DFT results

[r2SCAN meta-GGA] YPdGaO4 (space group I4mm) (remark: doubtful): density of states within about 0.2 eV of the Fermi level = 0.104 states/eV per atom
[r2SCAN meta-GGA] HfWC2 (space group R-3m, no. 166), +2.4% biaxial strain in the (11-20) plane: density of states within about 0.2 eV of the Fermi level = 0.268 states/eV per atom, mean Fermi velocity = 6.220 10⁵ m/s, mean in-plane stress, positive in tension = 14.88 GPa
[DFT (PBE)] CoNi2Fe3 (space group P3m1, no. 156): density of states within about 0.2 eV of the Fermi level = 0.813 states/eV per atom, spin polarisation near the Fermi level = -63.37 %, largest spin moment on one atom = 2.645 μB
[r²SCAN+D3(BJ)] Cu2AuIn (space group F-43m), at 4 GPa: density of states within about 0.2 eV of the Fermi level = 0.245 states/eV per atom, mean Fermi velocity = 13.63 10⁵ m/s
[DFT (PBEsol)] Re2Se3Te, sheet: density of states within about 0.2 eV of the Fermi level = 0.282 states/eV per atom
[DFT (PBEsol)] AgAl (space group P-6m2, no. 187), +2.4% biaxial strain in the (0001) plane: density of states within about 0.2 eV of the Fermi level = 0.256 states/eV per atom, mean Fermi velocity = 9.675 10⁵ m/s, energy relative to the unstrained cell = 10.18 meV/atom, mean in-plane stress, positive in tension = 3.829 GPa
[r2SCAN meta-GGA] VPtNi (space group Pmmm, no. 47), -1.5% biaxial strain in the (001) plane: density of states within about 0.2 eV of the Fermi level = 0.723 states/eV per atom
[DFT-LDA] Ga2NAs (space group P3m1, no. 156): density of states within about 0.2 eV of the Fermi level = 0.120 states/eV per atom
[DFT-LDA] fcc Ag, at 5 GPa: density of states within about 0.2 eV of the Fermi level = 0.267 states/eV per atom, mean Fermi velocity = 14.07 10⁵ m/s, Drude plasma energy (mean over directions) = 9.143 eV, resistivity times mean free path, ρλ (mean over directions) = 8.416 10⁻¹⁶ Ω m² [lab value: Ag (Fm-3m) at ambient pressure: plasma energy 9.2 eV (optical constants)]
[DFT-LDA] WHfTe4 (space group P-6m2, no. 187): density of states within about 0.2 eV of the Fermi level = 0.283 states/eV per atom
[DFT (PBE)] RuFe (space group Cmmm, no. 65): density of states within about 0.2 eV of the Fermi level = 1.277 states/eV per atom, mean Fermi velocity = 3.623 10⁵ m/s, spin polarisation near the Fermi level = 5.88 %, largest spin moment on one atom = 2.652 μB
[revPBE] calcite-type VBO3, +1% biaxial strain in the (0001) plane: density of states within about 0.2 eV of the Fermi level = 0.425 states/eV per atom, spin polarisation near the Fermi level = 100 %, largest spin moment on one atom = 1.877 μB
[DFT (PBEsol)] B2 ThSb: density of states within about 0.2 eV of the Fermi level = 0.986 states/eV per atom, mean Fermi velocity = 4.073 10⁵ m/s
[SCAN] cubic ZrN: density of states within about 0.2 eV of the Fermi level = 0.322 states/eV per atom, mean Fermi velocity = 10.53 10⁵ m/s, shear modulus (Hill average) = 155.7 GPa, Young's modulus (Hill average) = 390.8 GPa, elastic constant C11 = 561.0 GPa, elastic constant C12 = 117.8 GPa [lab value: shear modulus 160 GPa, Young's modulus 510 GPa (fcc), C11 471 GPa (rock salt), C12 88 GPa (295 K, neutron scattering)]
[DFT-LDA] RuPdZn2 (space group Pmm2), +1% biaxial strain in the (010) plane, other dimensions held: density of states within about 0.2 eV of the Fermi level = 0.733 states/eV per atom, mean Fermi velocity = 3.560 10⁵ m/s, energy relative to the unstrained cell = 3.186 meV/atom, mean in-plane stress, positive in tension = 4.016 GPa
[DFT (PBE)] CdIn2SiO6 (space group P4/mmm), at 4 GPa: density of states within about 0.2 eV of the Fermi level = 0.203 states/eV per atom
[r2SCAN meta-GGA] ScInSn (space group F-43m): density of states within about 0.2 eV of the Fermi level = 0.967 states/eV per atom, mean Fermi velocity = 4.340 10⁵ m/s
[SCAN] TiTaNbN3 (space group Imm2), +3.6% shear strain between [010] and [100]: density of states within about 0.2 eV of the Fermi level = 0.407 states/eV per atom
[WC] PdPtTe2 (space group Pmmm), -1.5% uniaxial strain along [001]: density of states within about 0.2 eV of the Fermi level = 0.160 states/eV per atom, mean Fermi velocity = 6.053 10⁵ m/s
[optB88-vdW] TaNbC2 (space group P4/mmm, no. 123), -1% biaxial strain in the (110) plane: density of states within about 0.2 eV of the Fermi level = 0.333 states/eV per atom, mean Fermi velocity = 8.674 10⁵ m/s
[DFT (PBE)] NiPd2Zn (space group P4/mmm), on the lattice of NiCu2Zn: density of states within about 0.2 eV of the Fermi level = 1.015 states/eV per atom, mean Fermi velocity = 3.182 10⁵ m/s, spin polarisation near the Fermi level = -3.63 %, largest spin moment on one atom = 0.133 μB
[DFT (PBE)] Pd2CuPb (space group P-6m2, no. 187), at 4 GPa: density of states within about 0.2 eV of the Fermi level = 0.558 states/eV per atom
[DFT-LDA] Sr2RuNbO6 (space group P4/mmm): density of states within about 0.2 eV of the Fermi level = 0.330 states/eV per atom, spin polarisation near the Fermi level = -13.50 %, largest spin moment on one atom = 0.558 μB
[DFT (PBE)] ScFeGe (space group P-62m, no. 189), -0.5% biaxial strain in the (10-10) plane: density of states within about 0.2 eV of the Fermi level = 1.006 states/eV per atom, spin polarisation near the Fermi level = -47.51 %, largest spin moment on one atom = 2.006 μB, energy relative to the unstrained cell = 0.272 meV/atom, mean in-plane stress, positive in tension = -0.601 GPa [lab value: unstrained ScFeGe (hexagonal Fe2P-type, P-62m): ordered moment 0.53 μB (single crystal, for Fe, 4 K, single-crystal neutron diffraction)]